Simulation summary

Q: What does PET-OMat-S+D3(BJ) (machine-learned potential) give for HZO (P21/m) (+0.8% equibiaxial strain in (001))?
A: The V/N is 11.3 A^3/atom.

Task: estimate the r²SCAN+D3(BJ) result for zinc-blende CdTe (F-43m) (-1.5% biaxial strain in the (001) plane).
Answer: V/N 34.0 A^3/atom
In the lab, unstrained CdTe (F-43m) shows a volume of 34.01 Å³/atom (diffraction).

Task: estimate the LDA result for SrAgAs (P63/mmc).
Answer: V/N 23.2 A^3/atom
In the lab, SrAgAs (P63/mmc) shows a volume of 24.55 Å³/atom (diffraction).

Task: estimate the PBE+D3(BJ) result for MoW2NbS8 (P3m1).
Answer: V/N 17.6 A^3/atom

Task: estimate the PBEsol result for AlGa2N2Sb (Imm2).
Answer: V/N 17.1 A^3/atom

Q: What does PET-OMAD-S (machine-learned potential) give for GaScN2 (P3m1) (-1% equibiaxial strain in (11-20))?
A: The V/N is 12.6 A^3/atom.

Q: What does PBE give for TbNiAu2Cu8 (P63/mmc)?
A: The V/N is 14.2 A^3/atom.

Task: estimate the PBEsol result for SnCu3Pt3Sb (Pmm2).
Answer: V/N 15.4 A^3/atom